Simulation summary

La<sub>2</sub>PtPdP<sub>2</sub> (lanthanum platinum palladium phosphide) (P-6m2, hexagonal), neutral H in an interstitial position, 24-atom simulation cell, with respect to the elemental phases
functional: r2SCAN
formation energy: 0.16 eV

neptunium tribromide(0001) surface (P6<sub>3</sub>/m, hexagonal), 8.7 Å thick layer
functional: r2SCAN
ionisation energy: 5.42 eV

BaSiF6 (Fm-3m), (110) surface, 9.0 Å film
functional: r2SCAN-L
ionisation energy: 7.10 eV

MgSn<sub>4</sub>Te<sub>5</sub> (magnesium tin telluride) (C2/m, monoclinic), neutral vacant Te site (site 1 of 3), 30-atom simulation cell
functional: r2SCAN
calculated E<sub>LUMO</sub> − E<sub>HOMO</sub>: 0.109 eV

uranium borocarbide (Cmcm, orthorhombic)
functional: PBEsol+SOC
near-Fermi-level density of states (DOS, window half-width ≈ 0.4 eV): 1.383 states/eV per atom

ZnPrSbO(101) surface (P4/nmm, tetragonal), 3.7 Å thick layer
functional: PBEsol+SOC
magnetic moment per atom: 0.52 μB per atom

As<sub>2</sub>S<sub>2</sub>Se, substitutional P impurity at the As site (site 2 of 2) in a sheet, site fraction 1/8
functional: HSE06
remark: doubtful
electron affinity χ: 3.28 eV

Li4SeO5 (C2/c), Nb substituting for Se, 1 in 4
functional: PBEsol
substitutional energy: -5.21 eV

PtV<sub>2</sub>Te<sub>6</sub> (platinum vanadium telluride), neutral Pt-on-vanadium antisite defect in a sheet, 27-atom simulation cell
functional: r2SCAN+D3(BJ)
remark: doubtful
total spin moment per cell: 6.982 μB

YCuP (yttrium copper phosphide) (I4<sub>1</sub>md, tetragonal), (110) surface, 6.9 Å thick layer
functional: r2SCAN
near-Fermi-level density of states (DOS, window half-width ≈ 0.2 eV): 0.424 states/eV per atom

gamma-nickel orthosilicate
functional: MACE-MPA-0 (machine-learned potential)
polycrystalline longitudinal sound velocity: 8.796 km/s
transverse acoustic velocity v<sub>T</sub> in polycrystalline form: 4.664 km/s
θ<sub>D</sub> from the mean sound velocity: 729.4 K
experiment: longitudinal speed of sound 8.21 km/s (spinel, polycrystal, sample density 5.12 g/cm3), transverse speed of sound 4.5 km/s (spinel, polycrystal, sample density 5.12 g/cm3), Debye temperature 708 K (single crystal, from elastic constants, mean sound speed from measured single-crystal elastic constants)

Au9Ag2Sn (P4/mmm), neutral Sn-on-Ag antisite, 24-atom cell
functional: HSEsol
near-Fermi-level density of states (DOS, window half-width ≈ 0.4 eV): 0.275 states/eV per atom

Sc3Hf2ZrN6 (C2/m), (010) surface, 14.3 Å film
functional: r2SCAN+SOC
near-Fermi-level density of states (DOS, window half-width ≈ 0.2 eV): 0.354 states/eV per atom

Sn<sub>2</sub>AgGeAs<sub>4</sub> (I-42m, tetragonal), neutral vacant Ag site, 32-atom simulation cell
functional: r2SCAN+rVV10
near-Fermi-level density of states (DOS, window half-width ≈ 0.4 eV): 0.316 states/eV per atom

ZrBaAs<sub>2</sub>O<sub>8</sub> (C2/m, monoclinic), substitutional Sn impurity at the As site, site fraction 1/8
functional: r2SCAN+rVV10
total spin moment per cell: 1 μB
largest local spin magnetic moment μ<sub>spin</sub>: 0.791 μB

Mg-In-Al compound Mg<sub>5</sub>In<sub>6</sub>Al (Immm, orthorhombic), (001) surface, 20.4 Å thick layer
functional: BEEF-vdW
remark: doubtful: it includes the strain energy of another functional's geometry
surface energy σ: 0.55 J m-2